First-principles data

We ran DFT-PBE on CsAuF2 (R-3m) (on the lattice of CsAgF2) and found that its calculated band gap is 0.41 eV.
When B₂NP (Amm2) is calculated with r2SCAN+D3(BJ), the lattice constant a is 7.052 Å, the lattice constant b is 2.831 Å, the lattice constant c is 15.06 Å, the density is 2.207 g/cm³ and the mean distance to the nearest neighbour is 1.577 Å.
We ran DFT (LDA) on Heusler Co₂MnGa and found that its density of states within about 0.2 eV of the Fermi level is 0.513 states/eV per atom, its mean Fermi velocity is 1.881 10⁵ m/s, its spin polarisation near the Fermi level is 83.70 % and its largest spin moment on one atom is 2.485 μB. In the lab, Co2MnGa (Fm-3m) shows an ordered moment of 3 μB (L21, for Mn).
When Th2Zn17-type Sm₂Fe₁₅Si₂ is calculated with DFT-PBE, the volume is 13.3 Å³ per atom.
When Y2C2N4O (C2/c) is calculated with MACE-MPA-0 (machine-learned potential), the lowest optical phonon at the zone centre (negative if imaginary) is 96.34 cm⁻¹.
We ran DFT-PBE on W2MoO9 (Cmmm) (-1% uniaxial strain along [100]) and found that its longest distance from Mo to its first shell of neighbours is 1.915 Å and its mean transverse strain is 0.136 %.
When ordered W₀.₇₅Mo₀.₂₅B₂ (P3m1) (+2.25% shear strain between [11-20] and [1-100]) is calculated with DFT-PBE, the mean distance to the nearest neighbour is 1.933 Å, the shortest distance from W to its first shell of neighbours is 2.216 Å and the longest distance from W to its first shell of neighbours is 2.391 Å.
We ran DFT (LDA) on Ni₂Al₅ (I4/mmm) and found that its volume is 13.4 Å³ per atom.
When LiVSe₂ (R-3m) (at 6 GPa) is calculated with hybrid DFT (HSE06), the net moment is 0.50 μB per atom.
When WTeMo₂O₁₂ (I4mm) (+2% biaxial strain in the (001) plane) is calculated with DFT-PBE (remark: doubtful), the hole mass (harmonic mean over directions) is 1.659 m_e.
When ordered Sn₀.₅Ge₀.₅As (I-42d) is calculated with DFT-PBE (remark: doubtful: it includes the strain energy of another functional's geometry), the energy of formation is 0.15 eV per atom.
When Sc₂In₃AlN₆ (Pm) (+1% uniaxial strain along [100]) is calculated with DFT-PBEsol, the calculated smallest direct gap is 1.719 eV.
When NaNO₃ (sodium nitrate) (R3m) is calculated with HSE06@PBE, the calculated band gap is 4.68 eV.
When SnGeSiN4 (Cm) (+0.5% biaxial strain in the (001) plane) is calculated with DFT-PBEsol, the lattice constant a is 10.25 Å, the lattice constant b is 5.968 Å, the lattice constant c is 5.907 Å, the density is 6.203 g/cm³, the mean distance to the nearest neighbour is 1.908 Å and the shortest distance from N to its first shell of neighbours is 1.778 Å.
When MnCoPtNi (Imma) (-3% biaxial strain in the (001) plane) is calculated with DFT-PBEsol, the lattice constant a is 5.059 Å, the lattice constant b is 7.045 Å, the lattice constant c is 5.222 Å, the density is 13.12 g/cm³, the longest distance from Pt to its first shell of neighbours is 2.611 Å and the strain normal to the (001) plane is 1.809 %.
When a two-dimensional (2D) nanosheet of ordered In₀.₅Ga₀.₅S₀.₅Se₀.₅ is calculated with DFT-PBE, the lowest optical phonon at the zone centre (negative if imaginary) is 50.82 cm⁻¹.
When SrMgS₂ (P4/mmm) is calculated with PET-MAD-S 1.6 (machine-learned potential), the volume is 23.2 Å³ per atom.
We ran PET-OMat-S (machine-learned potential) on Pt₂Si (diplatinum silicide) (P6₃/mmc) and found that its volume is 15.2 Å³ per atom. In the lab, Pt2Si (I4/mmm) shows a volume of 15.49 Å³/atom (diffraction).
When hexagonal Ni2In (P63/mmc) (at 2.5 GPa) is calculated with AM05, the calculated band gap is 0.00 eV.
We ran r2SCAN+D4 on Cu2InGaO4 (P2/m) and found that its elastic Debye temperature is 404.6 K.
We ran DFT-PBEsol on a two-dimensional (2D) nanosheet of BiSbSe₂Te and found that its electron affinity is 4.76 eV.
We ran PBE0 on WSTe (R3m) (at 2 GPa) and found that its calculated smallest direct gap is 2.616 eV.
When LiVO₂ (I4₁/amd) (+2.4% uniaxial strain along [110]) is calculated with DFT-PBE, the net moment is 0.00 μB per atom.
When ordered Mg₀.₅Zn₀.₅O (P3m1) (+3.6% uniaxial strain along [0001]) is calculated with DFT-PBE, the lowest optical phonon at the zone centre (negative if imaginary) is 125.8 cm⁻¹ and the mean electronic relative permittivity is 3.790.
We ran PBE+U on AgCdCrF₆ (P-31c) and found that its largest spin moment on one atom is 2.920 μB.
We ran HSE06@PBE on BaC₂ (barium carbide) (R-3m) and found that its calculated band gap is 2.58 eV.
We ran MACE-MPA-0 (machine-learned potential) on BaSrIrO₄ (I4mm) (+1.2% biaxial strain in the (001) plane) and found that its energy relative to the unstrained cell is 2.513 meV/atom and its mean in-plane stress, positive in tension is 2.187 GPa.
When Ti₄C₃ (R-3m) (on the lattice of Al4C3) is calculated with DFT (r2SCAN), the calculated band gap is 0.00 eV.
When C49 hafnium disilicide is calculated with DFT-PBEsol, the density of states within about 0.2 eV of the Fermi level is 0.228 states/eV per atom, the shear modulus (Hill average) is 101.9 GPa, the Young's modulus (Hill average) is 245.6 GPa, the Poisson's ratio (Hill average) is 0.205, the longitudinal speed of sound in a polycrystal is 5.795 km/s and the transverse speed of sound in a polycrystal is 3.528 km/s.
When Ru₃Cu (Pmm2) is calculated with DFT (LDA) (remark: doubtful: it includes the strain energy of another functional's geometry), the energy of formation is 0.27 eV per atom.
When Co₂TiAg (Pmm2) (on the lattice of Co2NiAg) is calculated with optB88-vdW, the calculated band gap is 0.00 eV.
We ran vdW-DF2 on Li3Bi (P63/mmc) and found that its volume is 22.5 Å³ per atom.